GaPdRh in I4mm | r²SCAN | volume 14.1 Å³ per atom
CaSnO₃ (calcium stannate) in R3̄ | rev-vdW-DF2 | calculated widest gap near the Fermi level 2.757 eV | calculated gap between filled and empty levels 2.757 eV [measured: band gap = 4.4 eV (powder, optical absorption)]
NiCo₂Rh in P4mm | GGA-PBEsol | calculated band gap 0.00 eV
TiZr₄Hf₂N₇ in Cm, V_Zr⁰ center (site 4 of 4), supercell size: 42 atoms | r²SCAN | density of states within about 0.4 eV of the Fermi level 0.309 states/eV per atom
Zr₂HfAl₄C₆ in R3̄m, (0001) face, film 16.3 angstroms in thickness | GGA-PBEsol (remark: doubtful) | work function 4.24 eV
AuSr₂ in Pnnm, (001) face, film 9.0 angstroms in thickness | r2SCAN+SOC | calculated band gap 0.00 eV
Sc₂Te₃ (scandium(III) telluride) in P1̄, V_Te⁰ center (site 1 of 6), Sc-rich case, periodic cell with 40 atoms | r²SCAN | formation energy 1.11 eV
Zr6SiSb2 in P-62m | optPBE-vdW | density of states within about 0.2 eV of the Fermi level 0.447 states/eV per atom
Ga₂MnMg₆ in P6̄2m | MS1 (remark: not the ground state; doubtful: it includes the strain energy of another functional's geometry) | formation energy -0.02 eV per atom
CoFe₂ in I4/mmm, (110) face, film 5.9 angstroms in thickness | HSE (remark: doubtful: the cells may be in different spin or electronic states, so their differences needn't come from the stated change) | density of states within about 0.2 eV of the Fermi level 0.355 states/eV per atom | spin polarisation near the Fermi level -39.08 % | largest spin moment on one atom 3.262 μB
LiNaB₂C₂ in Pmm2 | HSEsol | elastic Debye temperature 1088 K
ScNaCs₂H₆ in Fm3̄m, (110) face, film 6.3 angstroms in thickness | r²SCAN | ionization potential 4.86 eV